VO₂ [Pmn2₁] (transition: Curie) was studied in r²SCAN+U fit to orders, Monte Carlo, where its TC from Jij fitted to energies of spin configurations equals 114 K.

ilmenite-type NiMnO₃ (transition: Curie) was studied in r²SCAN+U fit to orders, Monte Carlo, where its TC from Jij fitted to energies of spin configurations equals 242 K. When NiMnO3 (R-3) is measured, the Curie temperature is 435 K.

Within r²SCAN fit to orders, Monte Carlo, LuTiO3 [Pnma] is found to have a TC from Jij fitted to energies of spin configurations of 143 K.

Fe₂O₃ [C2/c] (transition: Curie) was studied in r²SCAN+U fit to orders, Monte Carlo, where its TC from Jij fitted to energies of spin configurations equals 832 K. In experiments on Fe2O3 (γ), the Curie temperature is 848 K.

Within r²SCAN+rVV10 fit to orders, Monte Carlo, VOBr [R3̄m] (transition: Curie) is found to have a TC from Jij fitted to energies of spin configurations of 26 K.

monoclinic CrI₃ was studied in r²SCAN+rVV10 fit to orders, Monte Carlo, where its TC from Jij fitted to energies of spin configurations equals 56 K. Measurements on CrI3 (phase not stated) find a Curie temperature of 61 K (bulk, approximate).

Within r²SCAN fit to orders, Monte Carlo, AgCr₂Se₃Cl [Ima2] is found to have a TC from Jij fitted to energies of spin configurations of 256 K.

Within r²SCAN+U fit to orders, Monte Carlo, MnFe₂O₄ [Imma] (transition: Curie) is found to have a TC from Jij fitted to energies of spin configurations of 807 K. In experiments on MnFe2O4 (Fd-3m), the Curie temperature is 573 K (roughly).

Ac₂NiMnO₆ [R3̄] was studied in r²SCAN+U fit to orders, Monte Carlo, where its TC from Jij fitted to energies of spin configurations equals 332 K.

Within r²SCAN+U fit to orders, Monte Carlo, Fe₃CrO₆ [R3̄] (transition: Curie) is found to have a TC from Jij fitted to energies of spin configurations of 648 K.

Within r²SCAN fit to orders, Monte Carlo, RbPdCrF₆ [F4̄3m] (transition: Curie) is found to have a TC from Jij fitted to energies of spin configurations of 148 K.

KPtCrF₆ [F4̄3m] was studied in r²SCAN+U fit to orders, Monte Carlo, where its TC from Jij fitted to energies of spin configurations equals 221 K.

KTlCr₂Se₄ [P2/m] was studied in r²SCAN fit to orders, Monte Carlo, where its TC from Jij fitted to energies of spin configurations equals 137 K.

FeMoO₃ [Pnma] (transition: Curie) was studied in r²SCAN+U fit to orders, Monte Carlo, where its TC from Jij fitted to energies of spin configurations equals 222 K.

LiMnFeF₆ [R3] (transition: Curie) was studied in r²SCAN+U fit to orders, Monte Carlo, where its TC from Jij fitted to energies of spin configurations equals 276 K. In experiments on LiMnFeF6 (β, P321), the Curie temperature is 112.7 K (ferrimagnet; ordering of 2d sublattice, 1a Fe unsplit to 4.2 K, Mössbauer spectroscopy).

CrSnO₄ [I4₁md] (transition: Curie) was studied in r²SCAN+U fit to orders, Monte Carlo, where its TC from Jij fitted to energies of spin configurations equals 236 K.